* orthorhombic MnEuSbF [Pmmn], at 3 GPa: PBEsol lattice constant a 4.055 Å, lattice constant b 4.112 Å, lattice constant c 8.927 Å, density 7.757 g/cm³, mean distance to the nearest neighbour 2.528 Å, shortest distance from F to its first shell of neighbours 2.448 Å
* Hf2PdH2 [I4/mmm]: r2SCAN lattice constant a 3.208 Å, lattice constant c 12.12 Å, density 12.39 g/cm³, mean distance to the nearest neighbour 2.225 Å
* monoclinic RbClF2 [C2/m]: PBEsol (remark: doubtful) lattice constant a 8.024 Å, lattice constant c 5.574 Å
* tetragonal CuCs5O2Te [P4/mmm]: r2SCAN lattice constant a 5.973 Å, lattice constant c 9.538 Å, density 4.332 g/cm³, mean distance to the nearest neighbour 2.705 Å, shortest distance from Cs to its first shell of neighbours 2.981 Å, longest distance from Cs to its first shell of neighbours 3.009 Å
* trigonal Cd2BeTe3 [P3m1], (0001)-plane biaxial strain: +1.2%: r2SCAN lattice constant a 4.466 Å, lattice constant c 21.84 Å, density 5.427 g/cm³, mean distance to the nearest neighbour 2.653 Å, shortest distance from Cd to its first shell of neighbours 2.799 Å, longest distance from Cd to its first shell of neighbours 2.819 Å
* orthorhombic NiPdCaP2 [F222]: r2SCAN lattice constant a 5.693 Å, lattice constant b 5.695 Å, lattice constant c 9.524 Å, density 5.746 g/cm³, mean distance to the nearest neighbour 2.455 Å, mean distance from Ni to its 4 nearest neighbours 2.378 Å
* rhombohedral MgCN2 [R-3m], (0001)-plane biaxial strain: +0.75%: HSE06 lattice constant a 3.295 Å, lattice constant c 14.07 Å, density 2.423 g/cm³, mean distance to the nearest neighbour 1.469 Å, shortest distance from N to its first shell of neighbours 1.222 Å, longest distance from N to its first shell of neighbours 1.222 Å [experimental value: unstrained MgCN2 (R-3m): a = 3.273, c = 14.128 Å (powder X-ray diffraction)]
* tetragonal Co2LaB2 [I4/mmm], at 12 GPa: r2SCAN lattice constant a 3.516 Å, lattice constant c 9.910 Å, density 7.547 g/cm³, mean distance to the nearest neighbour 2.156 Å, shortest distance from Co to its first shell of neighbours 1.952 Å, longest distance from Co to its first shell of neighbours 1.952 Å [experimental value: Co2LaB2 (ThCr2Si2 type, I4/mmm) at ambient pressure: a = 3.61, c = 10.2 Å (polycrystal, powder X-ray diffraction)]